First-principles data

According to PBEsol, Hf₂NbC₂ (C2/c) has a B_0 of 199 GPa.
According to PBEsol, Ti₂Si (I4/mcm) has a B_0 of 149 GPa.
At the r2SCAN level, VTe₇S₈O₃₂ (P1) shows a B_0 of 32 GPa.
According to r2SCAN, Ca₃C₃Cl₂ (Cmcm) has a B_0 of 62 GPa.
According to r2SCAN, Gd₃ScO₆ (Cmc2₁) has a B_0 of 141 GPa.
According to r2SCAN, Hf₄ZrC₄ (I4/m) has a B_0 of 201 GPa.
According to r2SCAN, FeRu (Pm-3m) has a B_0 of 231 GPa.
According to r2SCAN+rVV10, BaV₂O₆ (C222) has a B_0 of 61 GPa. Experimentally, it has a bulk modulus of 50 GPa (powder X-ray diffraction in a diamond anvil cell below 4 GPa).
According to LDA, Y₂CuSi (Amm2) has a B_0 of 84 GPa.
According to r2SCAN+rVV10, TiSe₃ (P2₁/m) has a B_0 of 39 GPa.
According to r2SCAN+rVV10, PrLuSe3 (Cmcm) has a B_0 of 72 GPa.
At the r2SCAN+rVV10 level, Mg2HgTe3 (Cmc21) shows a B_0 of 40 GPa.
At the r2SCAN level, wurtzite CdO shows a B_0 of 100 GPa. As measured, CdO (monteponite, Fm-3m) has a bulk modulus of 148 GPa (isothermal).
At the r2SCAN+rVV10 level, MnV₂O₅ (Cmcm) shows a B_0 of 176 GPa.
At the r2SCAN+rVV10 level, Sc₃MgAl (Cmcm) shows a B_0 of 64 GPa.
At the r2SCAN level, LiY3Ga2 (P4/mmm) shows a B_0 of 49 GPa.